First-principles data

Formula  Space group  System  Method  Remark  Result  measured
Nb4Mo3Ru  Pmmm  -1% biaxial strain in the (001) plane  DFT-PBEsol  -  density of states within about 0.2 eV of the Fermi level 0.575 states/eV per atom; energy relative to the unstrained cell 4.075 meV/atom; mean in-plane stress, positive in tension -3.989 GPa  -
Lu3InN2  P63/mmc  -  DFT-PBEsol  -  energy of formation -1.45 eV per atom  -
Ta5W2  C2/m  -1% isotropic strain within the (001) plane  PET-OMat-S (machine-learned potential)  -  volume 17.5 Å³ per atom  -
HfO4W  P-421m  -  DFT-r2SCAN  -  density 9.941 g/cm³; mean distance to the nearest neighbour 1.986 Å; lattice constant a 4.897 Å; lattice constant c 5.938 Å; mean distance from the W site to its 6 nearest neighbours 2.001 Å  -
MgSSnTe  Amm2  -  WC  -  computed band gap 0.00 eV  -
HfTa3SiC2  Cmcm  on the lattice of HfZr3SiC2  DFT-PBEsol  -  computed band gap 0.00 eV  -
BiNbO4 (bismuth niobate)  Cmc21  +0.75% isotropic strain within the (001) plane  DFT-r2SCAN  -  volume 14.0 Å³ per atom  unstrained BiNbO4 (P-1): volume = 13.55 Å³/atom (diffraction)
SiGe4  R-3m  at 1.5 GPa  DFT-HSE06  -  change in volume -1.868 %  -
BeGe2MgP4  I-4  -  DFT-PBEsol  -  lowest optical phonon at the zone centre (negative if imaginary) 107.5 cm⁻¹  -
β-ZrSi  Cmcm  +0.75% uniaxial strain along [100]  DFT-r2SCAN  -  lattice constant a 3.802 Å; lattice constant b 9.938 Å; lattice constant c 3.744 Å; density 5.603 g/cm³; mean distance to the nearest neighbour 2.592 Å; shortest distance from Si to its first shell of neighbours 2.436 Å  ZrSi (Cmcm): a = 3.752, b = 9.9, c = 3.749 Å (powder, Debye-Scherrer X-ray diffraction, on the paper's own axes); unstrained ZrSi (phase not stated): density = 5.56 g/cm³ (X-ray)
CoPtNi  P3m1  +3% biaxial strain in the (11-20) plane  EAM (force field)  -  energy relative to the unstrained cell 18.25 meV/atom; mean in-plane stress, positive in tension 7.890 GPa  -
ordered Mg0.5Zn0.5Se0.75Te0.25  C2  -  DFT-PBEsol  -  mean electron mass 0.14 electron masses  -
Be5Fe  F-43m  -1.5% [001] uniaxial strain  DFT-PBEsol  -  net moment 0.23 μB per atom  -
Br6CsI  P-1  -  DFT-r2SCAN  -  energy of formation -0.76 eV per atom  -
MgHgPb2P4  I-4  -  DFT-HSE06  -  computed band gap 0.35 eV  -
FeB2 (iron diboride)  P6/mmm  -  SevenNet-0 (machine-learned potential)  -  elastic constant C44 27.05 GPa; Poisson's ratio (Hill average) 0.474; longitudinal speed of sound in a polycrystal 6.636 km/s; transverse speed of sound in a polycrystal 1.478 km/s; elastic Debye temperature 260.6 K  -
MgY2SnO6  P-6m2  -  MACE-MPA-0 (machine-learned potential)  -  energy of formation -2.85 eV per atom  -
Cu3Ge4O12Sr  Im-3  ε_biax = +2% in the (001) plane, all other strains zero  DFT-r2SCAN  -  mean distance to the nearest neighbour 1.979 Å; shortest distance from Sr to its first shell of neighbours 2.609 Å; longest distance from Sr to its first shell of neighbours 2.637 Å  -
InV2  Cmcm  -  PET-MAD-S 1.6 (machine-learned potential)  doubtful: the cells may differ in a second way, such as a distortion that only some of them made, so their differences needn't come from the stated change  energy of formation 0.06 eV per atom  -
GePtSiTi  P4mm  -  DFT-PBEsol  -  bulk modulus 158 GPa  -
Ag3BiSe4  P-43m  -  DFT (LDA)  -  computed band gap 0.00 eV  -
Ag2Sn  Cmcm  constrained to the Ag2Al lattice  DFT-r2SCAN  -  mean distance to the nearest neighbour 2.782 Å; mean distance from the Sn site to its 12 nearest neighbours 2.874 Å  -
L10 AuPd  -  -  DFT-r2SCAN  doubtful  density of states within about 0.4 eV of the Fermi level 0.831 states/eV per atom  -
AsCaGa2O7P  R3  -  DFT-HSE06  -  computed band gap 4.95 eV  -
Ag4Ca5Pd  P4/mmm  -  DFT-HSE06  -  density of states within about 0.2 eV of the Fermi level 0.475 states/eV per atom  -
C2N2Te3  Pnma  -  rev-vdW-DF2  -  mean electron mass 0.62 electron masses  -
Ti2CSb  P63/mmc  -  DFT-r2SCAN  -  lattice constant a 3.239 Å; lattice constant c 13.14 Å; density 6.384 g/cm³; mean distance to the nearest neighbour 2.343 Å  -
Pt2S6Ti  R-3  external pressure of 6 GPa  r2SCAN+D3(BJ)  -  volume 17.1 Å³ per atom  -
Au9Fe7  I4/mmm  -  DFT-PBEsol  not the ground state  energy of formation 0.24 eV per atom  -
CS2 (carbon disulfide)  P42/mnm  -  DFT-r2SCAN  doubtful: it includes the strain energy of another functional's geometry  energy of formation 0.22 eV per atom  -
MgCd2ZnTe4  R3m  -2.25% biaxial strain in the (0001) plane  DFT-r2SCAN  -  volume 32.2 Å³ per atom  -
Fe3PdPt2  P4/mmm  UUD spin structure  DFT-PBEsol  -  density of states within about 0.4 eV of the Fermi level 1.271 states/eV per atom; spin polarisation near the Fermi level -9.34 %; largest spin moment on one atom 2.804 μB; energy relative to the parallel start 156.5 meV per Fe atom  -